Computed values

## GaSrBa2 (No. 63)
r2SCAN+rVV10 results
volume: 46.0 Å³/atom

## Ta2NiS6 (C2/m)
r2SCAN+rVV10 results
volume: 19.0 Å³/atom

## Sn(S1−xOx)2 (x = 0.2565) (No. 164), random solid solution
r2SCAN+rVV10 results
volume: 21.6 Å³/atom

## BaC2O2N2 (No. 167)
r2SCAN meta-GGA results
volume: 14.1 Å³/atom

## HfxZr1−xS2 (x = 0.629) (No. 164), random solid solution
r2SCAN+rVV10 results
volume: 22.5 Å³/atom

## FeSr2BaO5 (No. 71)
r2SCAN meta-GGA results
volume: 14.8 Å³/atom

## cubic ZrP2O7 (No. 205)
r2SCAN meta-GGA results
volume: 15.2 Å³/atom
lab value: volume 14.02 Å³/atom (diffraction)

## (SbxCr1−x)2S3 (x = 0.625) (No. 1), random solid solution
r2SCAN+rVV10 results
remark: The cell didn't keep the structure that is given, since its atoms moved up to 1.1 Å from their sites, so its values are those of a distorted form
volume: 22.2 Å³/atom

## Hg3Te2Se (Imm2)
r2SCAN+rVV10 results
volume: 32.7 Å³/atom

## Sr2CuSi2O7 (P-421m)
r2SCAN meta-GGA results
volume: 13.9 Å³/atom

## GdTi0.5Sc0.5O3 (Pnma), random alloy
r2SCAN+U results
volume: 12.2 Å³/atom

## MgxZn1−xSe (x = 0.75) (No. 186), random solid solution
r2SCAN+rVV10 results
volume: 25.1 Å³/atom